First-principles data

crystal & symmetry & case & functional & remark & highest Γ-point phonon frequency [1/cm] & expt. \\
\hline
trigonal Cd$_{3}$Zn$_{3}$S$_{2}$Te$_{4}$ & P3m1 & - & CAM-B3LYP & without LO-TO splitting & 319 & - \\
rhombohedral Nb$_{2}$AlC & R-3m & (0001) plane strained biaxially by +3% & r²SCAN & without LO-TO splitting & 606 & - \\
4H(a)-tantalum(IV) selenide & - & - & r2SCAN+D3(BJ) & without LO-TO splitting & 269 & - \\
Zr2AuAg & Cmmm & - & HSE03 & without LO-TO splitting & 209 & - \\
trigonal InGa$_{2}$TeSe$_{2}$ & P3m1 & (0001) plane strained biaxially by +2.4% & MACE-MPA-0+D3(BJ) (machine-learned potential) & without LO-TO splitting & 260 & - \\
Be3CdTe4 & P-43m & - & PBEsol & without LO-TO splitting & 477 & - \\
tetragonal MgZr$_{2}$Rh & P4mm & pressurized to 6 GPa & MACE-MPA-0 (machine-learned potential) & without LO-TO splitting & 267 & - \\
orthorhombic TaNb$_{5}$As$_{2}$P$_{4}$ & Imm2 & (001) plane strained biaxially by -1% & r²SCAN & without LO-TO splitting & 392 & - \\
orthorhombic In$_{5}$As$_{3}$SO$_{2}$ & Pmm2 & [100] axis strained uniaxially by -0.8% & PET-OMat-S (machine-learned potential) & without LO-TO splitting & 469 & - \\
wurtzite Si$_{0.5}$Ge$_{0.5}$ & - & +2.4% shear, axes [11-20] and [0001] & Tersoff (force field) & without LO-TO splitting & 452 & Si0.5Ge0.5 (diamond-type random alloy, Fd-3m): highest zone-centre phonon 490 cm⁻¹ (film, 300 K, Raman scattering) \\
Hf5In & P4/mmm & - & PET-MAD-S 1.6 (machine-learned potential) & without LO-TO splitting & 139 & - \\
monoclinic InGaBAlP$_{4}$ & Pm & [001] axis strained uniaxially by -3.6% & HSE06 & without LO-TO splitting & 674 & - \\